Q: What does PBEsol give for ScIn2N3 in Immm?
A: The min. optical phonon freq. at Γ (imag. as negative) is 131.0 cm-1, the average ε_∞ is 9.696, the orientation-averaged phonon thermal conductivity at 300 K is 11.01 W/m-K, the direction-averaged lattice contribution to the thermal conductivity at 300 K with every element isotopically pure is 11.01 W/m-K and the zero-frequency electronic refractive index (directional average) is 3.114.

Task: estimate the PBEsol result for WRu2Cu in Fm-3m.
Answer: min. optical phonon freq. at Γ (imag. as negative) 140.4 cm-1

Task: estimate the AFQMC result for Ba3BeN2O in P4/mmm.
Answer: cohesive energy (E_coh) 4.460 eV atom⁻¹

Q: What does r2SCAN give for Zn5S4Se in R3m?
A: The volume per atom is 20 Å³/atom.

Q: What does r2SCAN give for Cu3Au-type HfPt3 (-2.25% biaxial strain in the (001) plane, other dimensions held) (remark: without LO-TO splitting)?
A: The ω_max(Γ) is 188 cm-1.

Task: estimate the WC result for La5YO9 in P31m (remark: doubtful: it includes the strain energy of another functional's geometry).
Answer: formation enthalpy -3.7 eV atom⁻¹

Q: What does HSE06 give for Zr5Cd in Cmmm?
A: The min. optical phonon freq. at Γ (imag. as negative) is 85.96 cm-1.

Task: estimate the PBEsol result for Rb3YBr6 in R-3.
Answer: calculated minimum direct band gap 4.471 eV

Q: What does r2SCAN give for TiAl3 in Pmmm?
A: The density is 3.343 g/cm^3, the mean nearest-neighbour distance is 2.720 Å, the cell parameter a is 2.958 Å, the cell parameter along the b axis is 3.931 Å and the ⟨d⟩ from the Ti site to its 12 NNs is 2.820 Å.
Measurements on TiAl3 (I4/mmm) find a density of 3.4 g/cm³.

Task: estimate the PBEsol result for Rb3NaI4 in Cmmm.
Answer: bulk modulus K 12 GPa

Q: What does HSE06 give for ZrTi2CuCd2 in I4/mmm?
A: The calculated band gap E_g is 0.0 eV.

Q: What does MACE-MPA-0 (machine-learned potential) give for HfPt2Si2 in I4/mmm (on the lattice of HfNi2Si2)?
A: The min. optical phonon freq. at Γ (imag. as negative) is 101.6 cm-1.

Task: estimate the PBEsol result for PdP2 in C2/c (-1.6% uniaxial strain along [001]).
Answer: ΔE vs. the undeformed cell 4.030 meV atom⁻¹ and uniaxial stress (+ tensile, − compressive) -4.888 GPa

Q: What does DD-RSH-CAM+SOC give for SrHgO2 in P63/mmc?
A: The calculated band gap E_g is 5.5 eV.

Q: What does rVV10 give for Sb4Se3 in Pnma (at 2 GPa)?
A: The volume per atom is 30 Å³/atom.

Task: estimate the PET-OMAD-S (machine-learned potential) result for Ru2CuAl3 in Cmmm (at 7.5 GPa) (remark: without LO-TO splitting).
Answer: ω_max(Γ) 417 cm-1

Q: What does SevenNet-l3i5 (machine-learned potential) give for YCuTl5 in P4/mmm (remark: without LO-TO splitting)?
A: The ω_max(Γ) is 106 cm-1.

Task: estimate the PBEsol result for SrVF6 in R-3m (+2% biaxial strain in the (11-20) plane, other dimensions held).
Answer: magnetization M 0.1 μB per atom

Task: estimate the r2SCAN result for Na2CuTaS4 in I-42m (remark: without LO-TO splitting).
Answer: ω_max(Γ) 426 cm-1

Task: estimate the PBEsol result for CaH4O2Br2 in C2/m.
Answer: min. optical phonon freq. at Γ (imag. as negative) 32.08 cm-1

Q: What does AM05 give for Ag3Cd2BiO6 in C2/m (-1% biaxial strain in the (010) plane)?
A: The DOS within ~0.4 eV of E_F is 0.234 states/eV per atom.

Q: What does r2SCAN give for CaZn2O3 in Immm?
A: The volume per atom is 12 Å³/atom.

Task: estimate the HSE06 result for AlGa2PAs2 in I-4m2.
Answer: calculated minimum direct band gap 2.234 eV

Task: estimate the PBEsol result for KRuO3 in P4/mmm.
Answer: ρ_ph(300 K) in the ab plane 11.18 μΩ·cm, ρ_c (phonon-limited, 300 K) 13.42 μΩ·cm, electron-phonon coupling strength λ 0.380 and electron mean free path at 300 K 6.783 nm

Task: estimate the vdW-DF-cx result for Hf6CNO in P312 (-1.5% uniaxial strain along [1-100]).
Answer: DOS within ~0.2 eV of E_F 0.672 states/eV per atom

Task: estimate the r2SCAN result for rhombohedral LaAlO3 (+2.4% biaxial strain in the (10-10) plane) (remark: without LO-TO splitting).
Answer: ω_max(Γ) 732 cm-1

Task: estimate the PET-MAD-S 1.6+D3(BJ) (machine-learned potential) result for Na8SeS3 in Pm-3m.
Answer: bulk modulus K 29 GPa

Task: estimate the PET-OMat-S (machine-learned potential) result for PdSn in P63/mmc.
Answer: volume per atom 21 Å³/atom
In experiments on PdSn (Pnma), the volume is 18.74 Å³/atom (diffraction).

Q: What does rVV10 give for Mg4Cl3FAt4 in I-42m?
A: The electron effective mass m* is 0.16 m_e.

Task: estimate the r2SCAN result for Ba2LaSbO6 in C2/m.
Answer: calculated minimum direct band gap 4.820 eV

Q: What does WC give for LiK2BiI6 in R3?
A: The min. optical phonon freq. at Γ (imag. as negative) is 23.75 cm-1.

Q: What does r2SCAN+D3(BJ) give for TiSi4C5 in P3m1?
A: The calculated minimum direct band gap is 1.786 eV.